Computed values

Compound; Space group; System; Method; Remark; Average volume per atom [A^3/atom]; measured
Fe5Co4Pt2Ni3; P4mm; under uniaxial strain of -3% in the [001] direction; SevenNet-l3i5 (machine-learned potential); doubtful: it relaxed to a cell whose proportions differ from the given one's by over 8%; 11.9; -
sillimanite (Al2SiO5); -; +1.5% (100) biaxial strain; PBEsol; -; 10.6; unstrained Al2SiO5 (Pnma): volume 10.38 Å³/atom (298 K, diffraction)
TaTe4; P4/mcc; -; PET-OMAD-S (machine-learned potential); -; 28.8; TaTe4 (P4cc): volume 28.89 Å³/atom (diffraction)
BaSr2O3; P-3m1; under uniaxial strain of -1% in the [0001] direction; PBEsol; -; 18.0; -
NaVS2; P-3m1; -; MACE-MPA-0 (machine-learned potential); -; 18.0; NaVS2 (R3m): volume 16.98 Å³/atom (diffraction)
Sc2O3; P-3m1; -; SevenNet-l3i5 (machine-learned potential); -; 11.3; Sc2O3 (Ia-3): volume 11.80 Å³/atom (diffraction)
KAg2I3; Cmcm; -; PBEsol; -; 36.0; -
In4P2AsSb; P-4m2; P = 2 GPa; PBE; -; 28.3; -
SnSiGe2O8; P-1; +0.5% biaxial strain in the (001) plane; PBE; -; 10.0; -
BeZnSi2P4; I-4; P = 4 GPa; PBE; -; 17.3; -
CrFeCN; P3m1; -; MACE-MPA-0 (machine-learned potential); -; 9.2; -
ordered W0.5Mo0.5O2; P-6m2; -1% (0001) biaxial strain; LDA; -; 10.8; -
Ti4MoCN4; Imm2; -; SevenNet-0 (machine-learned potential); -; 9.8; -
BaSrZr2O6; P4/mmm; +1.6% uniaxial strain along [100]; rigid-ion Morse (force field); -; 14.7; -
HfZrVN3; Imm2; -; PBEsol; -; 10.7; -
C15 TaCo2; Fd-3m; +2.4% uniaxial strain along [001]; EAM (force field); -; 13.1; unstrained TaCo2 (Fd-3m): volume 12.59 Å³/atom (diffraction)
WTiSi2; Pmc21; +3% biaxial strain in the (001) plane; PET-OMat-S (machine-learned potential); -; 14.9; -
lanthanum disilicate (La2Si2O7); Cmc21; -; SevenNet-l3i5 (machine-learned potential); -; 11.7; La2Si2O7 (P-1): volume 13.17 Å³/atom (diffraction)
zirconium mononitride (ZrN); P63/mmc; under uniaxial strain of -1% in the [0001] direction; r2SCAN; -; 12.5; unstrained ZrN (Fm-3m): volume 11.99 Å³/atom (diffraction)
Hf2Nb3N5; R-3m; -; PBEsol; -; 10.8; -
Pd3Co3GeSi2; P-6; -; PBEsol; -; 12.6; -
Zn3SiO5; P4/nmm; -; PET-OMAD-S (machine-learned potential); -; 10.5; -
ordered Ge0.5Si0.5O2; P321; P321 ordering, 25% unlike pairs; rigid-ion Morse (force field); -; 18.2; -
ordered Si0.5Sn0.5; P63mc; P = 2 GPa; CHGNet 0.3.0 (machine-learned potential); -; 27.0; -